Calculated properties

formula, symmetry, case, theory, remark, result, observed
WPI, -, sheet, DFT-PBE, without LO-TO splitting, highest zone-center phonon 302 cm-1, -
SiC, "P-6m2, #187", -, DFT-PBE, -, volume 9 Å³/atom, SiC (R3m): volume = 10.33 Å³/atom (diffraction)
hcp Cu, -, -, DFT-r2SCAN, -, volume 12 Å³/atom, Cu (Fm-3m): volume = 11.58 Å³/atom (diffraction)
Mo2HfCN2, I4/mmm, -, DFT-PBEsol, -, volume 11 Å³/atom, -
anti-CdCl2-type Cs2O, "R-3m, #166", -, DFT-r2SCAN, without LO-TO splitting, highest zone-center phonon 281 cm-1, -
Co3NiSi8, "I4/mmm, #139", +2.25% isotropic strain within the (001) plane, GFN1-xTB (tight binding), -, "energy relative to the unstrained cell 6.346 meV/atom; mean in-plane stress, positive in tension 3.146 GPa", -
CoNi3Si4, Pm, -, DFT-PBE, -, shortest distance from Co to its first shell of neighbours 2.265 Å; longest distance from Co to its first shell of neighbours 2.360 Å, -
InGaPSb, "Pmm2, #25", -, SevenNet-l3i5 (machine-learned potential), -, formation energy -0.2 eV/atom, -
InGa3Se4, P3m1, -, PBE+D3(BJ), -, lowest optical phonon at the zone centre (negative if imaginary) 18.44 cm⁻¹, -
Sr2HfRuO6, "C2/m, #12", -, DFT (LDA), -, magnetic moment 0.2 μB/atom, -
AlCNi3, "Pm-3m, #221", -, rSCAN, -, density of states within about 0.2 eV of the Fermi level 0.393 states/eV per atom, -
Ge3Si3N8, "Cc, #9", -, DFT-PBE, -, electron effective mass 0.37 m_e, -
Föppl-structure LiO, -, uniaxial strain ∥ [11-20]: +0.5%, DFT-r2SCAN, -, calculated smallest direct gap 2.713 eV, "unstrained LiO (P63/mmc): optical gap = 3.0 eV (powder, 295 K, UV/Vis diffuse reflectance)"
CoFe, Amm2, -, DFT-PBE, -, density of states within about 0.2 eV of the Fermi level 0.877 states/eV per atom; spin polarisation near the Fermi level -62.55 %; largest spin moment on one atom 2.691 μB, CoFe (Pm-3m): ordered moment = 2.9 μB (for Fe)
TaMoCo6, "P4/mmm, #123", -, DFT-PBE, -, density of states within about 0.2 eV of the Fermi level 0.919 states/eV per atom, -
Ga7AlP3As5, "Cm, #8", -, GFN1-xTB (tight binding), -, volume 23 Å³/atom, -
RuSi2, "Fm-3m, #225", -, DFT-PBEsol, -, density of states within about 0.2 eV of the Fermi level 0.733 states/eV per atom; mean Fermi velocity 5.725 10⁵ m/s, -
RbLiNb2O6, R32, -, SevenNet-0 (machine-learned potential), without LO-TO splitting, highest zone-center phonon 844 cm-1, -
In3GaAs4, "R3m, #160", in the unit cell of In3GaP4, DFT-PBEsol, -, mean distance to the nearest neighbour 2.476 Å; mean distance from the As site to its 4 nearest neighbours 2.502 Å, -
Fe4Co3Ni, "Cmmm, #65", -, MACE-MPA-0 (machine-learned potential), without LO-TO splitting, highest zone-center phonon 259 cm-1, -
InCu3O2, "Pmma, #51", -, LAK, -, calculated band gap 0.0 eV, -
EuAu5, P6/mmm, -, DFT-PBEsol, -, spin polarisation near the Fermi level 73.22 %; largest spin moment on one atom 6.556 μB, "ordered moment = 7 μB (single crystal, for Eu, 2 K, saturation magnetisation)"
ZrTi4Nb3N8, "R3m, #160", uniaxial strain ∥ [0001]: +1%, DFT-r2SCAN, -, "density of states within about 0.4 eV of the Fermi level 0.404 states/eV per atom; energy relative to the unstrained cell 1.168 meV/atom; uniaxial stress, positive in tension 3.406 GPa", -
IrNiGe2, Pmn21, +2% biaxial strain in the (001) plane, PET-OMat-S (machine-learned potential), -, volume 15 Å³/atom, -
CoCuAl5, "Cm, #8", -, DFT-PBEsol, -, density 4.356 g/cm³; mean distance to the nearest neighbour 2.525 Å; lattice constant a 8.784 Å; lattice constant b 2.790 Å; lattice constant c 8.017 Å; β of the conventional cell 92.54 °, -
InGaSSe, "P-6m2, #187", +1.5% isotropic strain within the (0001) plane, PBE+D3(BJ), -, strain normal to the (0001) plane -1.112 %, -
nitratine (NaNO3), R-3c, "+1% uniaxial strain along [11-20], other dimensions held", DFT-PBEsol, doubtful, hole mass (harmonic mean over directions) 6.920 m_e, -
KNbO3, "R-3, #148", -, DFT-PBEsol, -, volume 15 Å³/atom, KNbO3 (P4mm): volume = 12.98 Å³/atom (diffraction)
SrInAs, "P3m1, #156", -, HSE06@PBE, -, calculated smallest direct gap 0.670 eV, -
ZrTiO4, "I-4m2, #119", "+3% [001] uniaxial strain, lateral dimensions fixed", CHGNet 0.3.0 (machine-learned potential), without LO-TO splitting, highest zone-center phonon 567 cm-1, "unstrained ZrTiO4 (alloy, Pbcn): highest zone-centre phonon = 799 cm⁻¹ (Raman spectroscopy)"
In3Ga2Al3N8, P3m1, +1.2% uniaxial strain along [11-20], DFT-PBE, -, volume 13 Å³/atom, -
Ba2ZrTiO6, "Pmm2, #25", uniaxial strain ∥ [001]: -0.75%, DFT-r2SCAN, -, volume 14 Å³/atom, -